theta-alumina in C2/m, no. 12, +0.8% biaxial strain in the (001) plane; GGA-PBEsol; lattice constant a 11.92 Å; lattice parameter b 2.946 Å; cell length c 5.619 Å; mass density 3.538 g/cc; average nearest-neighbor distance 1.798 Å; shortest bond length from O to its first coordination sphere 1.764 Å [experiment: Al2O3 (C2/m): a = 11.795, b = 2.91, c = 5.621 Å (powder, diffraction structure refinement, on the paper's own axes); unstrained Al2O3 (θ, C2/m): density 3.56 g/cm³ (293 K)]
Na2CuF4 in P21/c, no. 14, -0.75% biaxial strain in the (100) plane; GGA-PBEsol; lattice constant a 3.322 Å; lattice parameter b 9.147 Å; cell length c 5.588 Å; mass density 3.632 g/cc; average nearest-neighbor distance 2.015 Å; shortest bond length from F to its first coordination sphere 1.898 Å [experiment: Na2CuF4 (P21/c): a = 3.267 Å (single crystal, single-crystal X-ray diffraction, on the paper's own axes)]
WMo3Te8 in P-6m2, no. 187, -2.4% biaxial strain in the (0001) plane; rev-vdW-DF2; lattice constant a 3.450 Å; cell length c 28.51 Å; mass density 8.437 g/cc; average nearest-neighbor distance 2.719 Å; shortest bond length from W to its first coordination sphere 2.724 Å; maximum first-shell bond length around tungsten 2.724 Å
Hf3TiW8 in R3m, no. 160, +1.6% uniaxial strain along [0001]; GGA-PBE; lattice constant a 5.338 Å; cell length c 26.70 Å; mass density 15.53 g/cc; average nearest-neighbor distance 2.828 Å; shortest bond length from W to its first coordination sphere 2.666 Å; maximum first-shell bond length around tungsten 2.717 Å
ZrTiSi2 in Pmc21, no. 26; GGA-PBE; lattice constant a 3.729 Å; lattice parameter b 5.179 Å; cell length c 6.810 Å; mass density 4.930 g/cc; average nearest-neighbor distance 2.550 Å
cubic molybdenum monocarbide in Fm-3m, no. 225, at 3 GPa; GGA-PBEsol; lattice constant a 4.317 Å; mass density 8.911 g/cc; average nearest-neighbor distance 2.159 Å; mean distance between the molybdenum site and the 6 closest atoms 2.159 Å [experiment: MoC (fcc, Fm-3m) at ambient pressure: density 9.15 g/cm³; MoC (α, cubic, Fm-3m) at ambient pressure: a = 4.28 Å]
LaMnGa2 in P4/mmm, no. 123, +2.4% biaxial strain in the (001) plane; GGA-PBEsol; lattice constant a 3.360 Å; cell length c 6.902 Å; mass density 7.102 g/cc; average nearest-neighbor distance 2.785 Å; shortest bond length from Mn to its first coordination sphere 2.712 Å; maximum first-shell bond length around manganese 2.712 Å
iron selenide, free-standing 2D crystal; GGA-PBE (remark: doubtful); lattice constant a 3.680 Å; average nearest-neighbor distance 2.304 Å; vertical distance between the top and bottom atoms 2.773 Å
Zn8S7Te in P3m1; GGA-PBEsol; lattice constant a 3.850 Å; cell length c 25.22 Å; mass density 4.488 g/cc; average nearest-neighbor distance 2.335 Å; shortest bond length from Zn to its first coordination sphere 2.291 Å; maximum first-shell bond length around zinc 2.611 Å
BaMnSb in Pnma, no. 62; GGA-PBE; lattice constant a 8.387 Å; lattice parameter b 4.961 Å; cell length c 8.246 Å
aluminum antimonide in F-43m, no. 216; GGA-PBE; lattice constant a 6.218 Å; mass density 4.109 g/cc; average nearest-neighbor distance 2.693 Å [experiment: a = 6.136 Å (zincblende, 298 K), density 4.26 g/cm³ (cubic, 298 K)]
CdIn2Se4 in I-42m; GGA-PBE; lattice constant a 5.876 Å; cell length c 12.12 Å; mass density 5.222 g/cc; average nearest-neighbor distance 2.645 Å [experiment: CdIn2Se4 (tetragonal pseudocubic, P-42m): density 5.54 g/cm³]
CdZnS2 in P3m1, no. 156, -0.5% biaxial strain in the (0001) plane; GGA-PBEsol; lattice constant a 3.918 Å; cell length c 13.11 Å; mass density 4.610 g/cc; average nearest-neighbor distance 2.386 Å; shortest bond length from S to its first coordination sphere 2.312 Å; maximum first-shell bond length around sulfur 2.511 Å
VNiSi in F-43m, no. 216; GGA-PBEsol; lattice constant a 5.420 Å; mass density 5.745 g/cc; average nearest-neighbor distance 2.347 Å
defect chalcopyrite cadmium indium telluride, +1.6% uniaxial strain along [001]; GGA-PBEsol; lattice constant a 6.198 Å; cell length c 12.62 Å; mass density 5.840 g/cc; average nearest-neighbor distance 2.810 Å; shortest bond length from Cd to its first coordination sphere 2.821 Å; maximum first-shell bond length around cadmium 2.821 Å [experiment: unstrained CdIn2Te4 (I-4): a = 6.205, c = 12.401 Å (X-ray diffraction); unstrained CdIn2Te4 (defect chalcopyrite, I-4): density 5.9 g/cm³]
Sr2MnVO6 in P4/mmm, no. 123, at 4 GPa; GGA-PBEsol; lattice constant a 3.797 Å; cell length c 7.483 Å; mass density 5.805 g/cc; average nearest-neighbor distance 2.030 Å; mean distance between the manganese site and the 6 closest atoms 1.893 Å
Mn2AgO4 in Fd-3m, no. 227; PBE+U; lattice constant a 8.800 Å [experiment: a = 8.65 Å]
Nd2O2Se in P-3m1, +1% biaxial strain in the (0001) plane; GGA-PBE; lattice constant a 4.033 Å; cell length c 6.946 Å; mass density 6.780 g/cc; average nearest-neighbor distance 2.465 Å; shortest bond length from O to its first coordination sphere 2.311 Å; maximum first-shell bond length around oxygen 2.403 Å [experiment: unstrained Nd2O2Se (P-3m1): a = 3.975, c = 6.985 Å (diffraction)]
KNaMn4O8 in Pmmn, no. 59; PBE+U; lattice constant a 5.799 Å; lattice parameter b 12.21 Å; cell length c 5.324 Å
WAsBr in P-6m2, no. 187, at 2 GPa; rev-vdW-DF2; lattice constant a 3.128 Å; cell length c 13.59 Å; mass density 9.770 g/cc; average nearest-neighbor distance 2.631 Å; shortest bond length from W to its first coordination sphere 2.602 Å; maximum first-shell bond length around tungsten 2.659 Å
PtCu3 in Pm-3m, no. 221, at 2.5 GPa; GGA-PBE; lattice constant a 3.712 Å; mass density 12.53 g/cc; average nearest-neighbor distance 2.625 Å; shortest bond length from Pt to its first coordination sphere 2.625 Å; maximum first-shell bond length around platinum 2.625 Å; dilatation ΔV/V -1.433 % [experiment: PtCu3 (cP4, Pm-3m) at ambient pressure: a = 3.68 Å]
Pb2SeTe in R-3m, no. 166, at 2 GPa; GGA-PBEsol; lattice constant a 4.376 Å; cell length c 21.40 Å; mass density 8.715 g/cc; average nearest-neighbor distance 3.060 Å; shortest bond length from Pb to its first coordination sphere 3.025 Å; maximum first-shell bond length around lead 3.163 Å
Fe in I4/mmm; GGA-PBE; lattice constant a 2.420 Å; cell length c 3.695 Å; mass density 8.572 g/cc; average nearest-neighbor distance 2.420 Å [experiment: Fe (Im-3m): density 7.86 g/cm³ (pure)]
cesium peroxide in Immm, no. 71, +2% biaxial strain in the (100) plane; GGA-PBEsol; lattice constant a 4.221 Å; lattice parameter b 6.484 Å; cell length c 7.594 Å; mass density 4.759 g/cc; average nearest-neighbor distance 2.203 Å; shortest bond length from Cs to its first coordination sphere 2.910 Å [experiment: CsO (Immm): a = 4.322, b = 6.43, c = 7.517 Å (diffraction, on the paper's own axes); unstrained CsO (Immm): density 4.74 g/cm³ (powder, X-ray density)]
NaYBi6 in P4/mmm, no. 123, at 4.5 GPa; GGA-PBEsol; lattice constant a 4.702 Å; cell length c 9.777 Å; mass density 10.49 g/cc; average nearest-neighbor distance 3.325 Å; shortest bond length from Y to its first coordination sphere 3.325 Å; maximum first-shell bond length around yttrium 3.394 Å
Cu5Zn in P-3m1, no. 164, -1.2% biaxial strain in the (11-20) plane; GGA-PBEsol; lattice constant a 2.538 Å; cell length c 12.30 Å; mass density 9.164 g/cc; average nearest-neighbor distance 2.501 Å; shortest bond length from Zn to its first coordination sphere 2.538 Å; maximum first-shell bond length around zinc 2.586 Å
MoN in P63/mmc, -4.5% uniaxial strain along [0001]; GGA-PBE; lattice constant a 2.898 Å; cell length c 10.90 Å; mass density 9.213 g/cc; average nearest-neighbor distance 2.146 Å; shortest bond length from N to its first coordination sphere 2.135 Å; maximum first-shell bond length around nitrogen 2.181 Å [experiment: unstrained MoN (hexagonal): density 9.2 g/cm³ (298 K)]
tantalum arsenide in I41md, no. 109, +1% biaxial strain in the (001) plane; GGA-PBEsol; lattice constant a 3.467 Å; cell length c 11.48 Å; mass density 12.32 g/cc; average nearest-neighbor distance 2.602 Å; shortest bond length from As to its first coordination sphere 2.602 Å; maximum first-shell bond length around arsenic 2.622 Å [experiment: unstrained TaAs (body-centred tetragonal NbAs type, I41md): a = 3.435, c = 11.641 Å (literature crystal structure determination)]
alpha-molybdenum ditelluride, at 0.5 GPa; rev-vdW-DF2; lattice constant a 3.526 Å; cell length c 13.95 Å; mass density 7.769 g/cc; average nearest-neighbor distance 2.728 Å; shortest bond length from Te to its first coordination sphere 2.728 Å; maximum first-shell bond length around tellurium 2.728 Å [experiment: MoTe2 (2H, P63/mmc) at ambient pressure: a = 3.519, c = 13.964 Å (slightly Te-deficient, MoTe2-x with x 0.01-0.1); MoTe2 (hexagonal, P63/mmc) at ambient pressure: density 7.7 g/cm³ (298 K)]
MgGa2PbO6 in R-3, no. 148, at 3 GPa; r²SCAN; lattice constant a 5.250 Å; cell length c 14.46 Å; mass density 6.742 g/cc; average nearest-neighbor distance 1.962 Å; mean distance between the magnesium site and the 6 closest atoms 2.078 Å
CaY2CrO6 in R-3, no. 148, at 8 GPa; GGA-PBEsol; lattice constant a 5.601 Å; cell length c 12.94 Å; mass density 5.186 g/cc; average nearest-neighbor distance 1.981 Å; shortest bond length from Ca to its first coordination sphere 2.216 Å; maximum first-shell bond length around calcium 2.216 Å
Co3NiCu in R3m, no. 160, +1.6% uniaxial strain along [0001]; GGA-PBEsol; lattice constant a 2.446 Å; cell length c 30.88 Å; mass density 9.311 g/cc; average nearest-neighbor distance 2.437 Å; shortest bond length from Cu to its first coordination sphere 2.446 Å; maximum first-shell bond length around copper 2.560 Å